HSE06 predicts that BaLa2PbO6 [R-3] has an average volume per atom of 17.8 Å^3/atom. r²SCAN predicts that AgCuHgGeSe4 [Ama2] (+1.2% uniaxial strain along [100]) has a longest center-to-vertex distance in the Hg coordination polyhedron of 2.722 Å and a mean lateral strain ε_lat of -0.561 %. MEAM (force field) gives Mn3FeCo2Ni6 [Pmm2] (-2% biaxial strain in the (001) plane) a strain energy of 9.106 meV/atom and a mean biaxial stress (tension positive) of -6.474 GPa. r²SCAN predicts that Cu2MnGeS4 [I-42m] has a highest spin moment of any atom of 4.323 μB and a median optical excitation energy of 4.913 eV. Measurements on Cu2MnGeS4 (Pmn21) find an ordered moment of 4.3 μB (for Mn, neutron diffraction). PBEsol gives LiYbAg2Sb2 [P-3m1] (-3% biaxial strain in the (0001) plane) an average volume per atom of 20.7 Å^3/atom. rVV10 predicts that C4H4N8 [P21/c] (at 4 GPa) (remark: doubtful) has a hole effective mass m_h* harmonically averaged over directions of 2.223 m_e. rev-vdW-DF2 predicts that GaAs5 [Cc] (at 2 GPa) has an average volume per atom of 21.0 Å^3/atom. PBEsol gives Hf8V [I4/mmm] a density of 13.36 g/cm³, a mean nearest-neighbor separation of 2.908 Å, an a-axis lattice constant of 10.85 Å, a unit-cell parameter c of 3.122 Å and an average distance from the Hf site to its first coordination shell of 3.126 Å. PET-MAD-S 1.6 (machine-learned potential) gives TaWCN [P3m1] (remark: doubtful: it relaxed to a cell whose proportions differ from the given one's by over 8%; without LO-TO splitting) a maximum zone-center phonon frequency (no LO-TO splitting) of 716 cm^-1. GW (G0W0@PBEsol) predicts that HfSi2O6 [C2] has a calculated E_gap of 7.57 eV. HSE06 predicts that NbAg5 [P4/mmm] (remark: doubtful: it includes the strain energy of another functional's geometry) has a formation energy from the elements of 0.15 eV/atom. HSE06 gives Ru3CoAgAl4 [Fmm2] (remark: doubtful: the average over energy may be far from the value at the Fermi level itself, and can even change the other way) a density of states within about 0.2 eV of the Fermi energy of 0.269 states/eV per atom. HSE06 predicts that rhombohedral lanthanum orthoferrite has a net magnetization of 1.00 μ_B/atom. When LaFeO3 (orthorhombic perovskite, Pnma) is measured, the saturation moment per atom is 0.0088 μB (single crystal, in a saturating field, weak ferromagnetic moment of canted antiferromagnet). rigid-ion Morse (force field) predicts that Ca2ZnO3 [P-3m1] has a single-crystal elastic constant C44 of 82.32 GPa, a ν (Hill average) of 0.318, a longitudinal wave speed c_L in a polycrystal of 6.776 km s⁻¹, an isotropic aggregate V_S of 3.501 km s⁻¹ and a θ_D^el of 509.0 K. rMGGAC gives chalcopyrite silver gallium diselenide [I-42d] (at 4 GPa) (remark: doubtful: the run may have ended in a false, metastable or unconverged electronic or spin state) a calculated E_gap of 1.66 eV. When AgGaSe2 (I-42d) at ambient pressure is measured, the band gap is 1.7 eV (optical absorption edge). r²SCAN predicts that ordered In0.8Ga0.2As0.2Sb0.8 [Imm2] (-0.8% biaxial strain in the (001) plane) has an a-axis lattice constant of 4.488 Å, a cell length b of 4.489 Å, a unit-cell parameter c of 32.09 Å, a density of 5.604 g/cm³, a mean nearest-neighbor separation of 2.734 Å and a minimum first-shell distance around As of 2.683 Å.